Nb-Co-Ga-Bi compound Nb$_{2}$Co$_{2}$GaBi in I$\bar{4}$2d, tetragonal
functional: r2SCAN
volume: 16.9 Å3/atom

SrCaAgAs in F-43m
functional: PET-OMAD-S (machine-learned potential)
bulk modulus B$_{0}$: 43 GPa

MgTiZnGa in Pmmm
functional: HSE06
frequency of the lowest Γ-point optical mode (negative values denote imaginary frequencies): 134.5 cm-1

La$_{2}$Hf$_{2}$O$_{5}$Se$_{2}$ in I4/mmm, tetragonal
functional: PBEsol
frequency of the lowest Γ-point optical mode (negative values denote imaginary frequencies): 43.90 cm-1
mean electronic dielectric constant ε$_{∞}$: 5.803
orientationally averaged refractive index in the long-wavelength limit: 2.409
optical anisotropy Δn (n$_{e}$ − n$_{o}$): -0.136

BaGa3Si in I4mm
functional: PBEsol
single-crystal elastic constant C33: 107.5 GPa
single-crystal elastic constant C44: 54.46 GPa
direction-averaged Drude plasma frequency: 4.626 eV
in-plane Drude plasma frequency: 5.456 eV
intraband plasma frequency ω$_{p}$ (E ∥ c): 2.161 eV
ρ$_{0λ}$ averaged over transport directions: 23.89 10⁻¹⁶ Ω m²

zinc indium hafnium oxide (ZnIn$_{2}$HfO$_{6}$) in R3, rhombohedral, using the ZnIn$_{2}$GeO$_{6}$ cell parameters
functional: r2SCAN
average nearest-neighbour interatomic distance: 2.002 Å
mean Hf-site bond distance (CN = 6): 2.062 Å

MgCdPb2P4 in I-4
functional: r2SCAN
ΔH$_{f}$: -0.11 eV per atom

Nb3W2Mo2 in R-3m
functional: SG4
electronic DOS in a window of about ±0.2 eV centered on the Fermi energy: 0.524 states/eV per atom

cadmium gallate in P$\bar{4}$2m, tetragonal
functional: SevenNet-0 (machine-learned potential)
single-crystal elastic constant C44: 31.99 GPa
Hill-averaged Poisson ratio: 0.338

magnesium lanthanum titanium oxide (MgLa$_{2}$TiO$_{6}$) in R$\bar{3}$, rhombohedral
functional: HSE06
calculated bandgap energy: 4.97 eV

Ta3TiV2N6 in P-6
functional: r2SCAN+SOC
volume: 10.4 Å3/atom

h-magnesium oxide in P6$_{3}$/mmc, hexagonal, at 4 GPa
functional: PBEsol
volume: 10.7 Å3/atom
observed: MgO (Fm-3m) at ambient pressure: volume = 9.34 Å³/atom (diffraction)

sodium magnesium chloride (Na$_{2}$MgCl$_{4}$) in Cmmm, orthorhombic
functional: GW (G0W0 from HSE06)
calculated minimum direct band gap: 8.669 eV

HRhS$_{2}$ in Pmn2$_{1}$, orthorhombic, (010) in-plane biaxial strain of +1%
functional: HSE06+D3
unit cell dimension a: 3.560 Å
cell parameter along the b axis: 7.716 Å
unit cell dimension c: 4.635 Å
theoretical density: 4.383 g/cm^3
average nearest-neighbour interatomic distance: 1.850 Å
shortest Rh nearest-neighbour distance: 2.358 Å

Ca3AgAl3Sn2 in P-62m
functional: PET-OMAD-S (machine-learned potential)
remark: without LO-TO splitting
highest phonon wavenumber at q = 0 (without LO–TO splitting): 281 cm-1

Ca-Pd-Al compound CaPdAl$_{6}$ in P4/mmm, tetragonal, (001) in-plane biaxial strain of -2.4%
functional: HISS
remark: without LO-TO splitting
highest phonon wavenumber at q = 0 (without LO–TO splitting): 409 cm-1

niobium tungsten molybdenum carbide (NbW$_{2}$Mo$_{2}$C$_{5}$) in P3m1, trigonal
functional: PBEsol
ΔH$_{f}$: -0.23 eV per atom

Hf3Zr in P-6m2
functional: HSE06
calculated bandgap energy: 0.00 eV

Y-Mn-Pb compound YMnPb in P6$_{3}$/mmc, hexagonal
functional: r2SCAN
electronic DOS in a window of about ±0.2 eV centered on the Fermi energy: 0.869 states/eV per atom
spin polarization ratio near the Fermi energy: -57.43 %
maximum local spin moment: 4.203 μB

hexagonal palladium silicide
functional: revTPSS
remark: doubtful: it includes the strain energy of another functional's geometry
ΔH$_{f}$: -0.76 eV per atom
observed: formation enthalpy = -240 kJ/mol (298 K)

Cs2Rb2AuI3 in Cmmm
functional: r2SCAN
ΔH$_{f}$: -1.47 eV per atom

iridium silicide (Ir$_{2}$Si) in Fm$\bar{3}$m, cubic
functional: r2SCAN
bulk modulus B$_{0}$: 277 GPa

ordered CdS$_{0.6}$Te$_{0.4}$ in I$\bar{4}$m2, tetragonal
functional: HSE06
frequency of the lowest Γ-point optical mode (negative values denote imaginary frequencies): 30.87 cm-1

Ta-Ir compound Ta$_{7}$Ir in I4/mmm, tetragonal
functional: HSE06
single-crystal elastic constant C33: 323.3 GPa
single-crystal elastic constant C44: 94.09 GPa
Hill-averaged Poisson ratio: 0.328
polycrystalline longitudinal sound velocity: 4.460 km/s
polycrystalline shear wave velocity: 2.257 km/s
Debye temperature from elastic constants: 291.1 K

barium beryllium arsenide (BaBe$_{2}$As$_{2}$) in I4/mmm, tetragonal
functional: SCAN
ΔH$_{f}$: -0.76 eV per atom

barium strontium telluride (Ba$_{2}$SrTe$_{3}$) in P$\bar{3}$m1, trigonal
functional: PBEsol
maximum zone-centre vibrational frequency of the computational cell: 141.4 cm-1

lanthanum tin oxide (La$_{3}$SnO) in Imm2, orthorhombic
functional: PBEsol
bulk modulus B$_{0}$: 55 GPa

ordered Cd$_{0.5}$Hg$_{0.5}$S in P3m1, trigonal, 3/3 superlattice
functional: r2SCAN-L
calculated bandgap energy: 0.33 eV

ordered In$_{0.25}$Al$_{0.5}$Ga$_{0.25}$As$_{0.25}$Sb$_{0.75}$ in Pm, monoclinic
functional: PBEsol
isotropic shear modulus μ (Hill approximation): 28.62 GPa
isotropic Young's modulus in the Voigt–Reuss–Hill (VRH) scheme: 72.89 GPa
maximum zone-centre vibrational frequency of the computational cell: 322.1 cm-1
energy relative to the composition-weighted average of InAl$_{3}$AsSb$_{3}$ and InGa$_{3}$AsSb$_{3}$ in their Pm forms: -8.009 meV per atom
Hill-averaged Poisson ratio: 0.274
Vickers hardness (empirical model): 4.321 GPa

Cu3Ag in P-6m2
functional: r2SCAN
volume: 13.1 Å3/atom

Li-Al compound Li$_{8}$Al in I4/mmm, tetragonal, using the Ag$_{8}$Al cell parameters
functional: r2SCAN
remark: without LO-TO splitting
highest phonon wavenumber at q = 0 (without LO–TO splitting): 383 cm-1

Pb7S2Se3Te2 in R3m
functional: LDA
hole effective mass (harmonic mean over directions): 0.876 m_0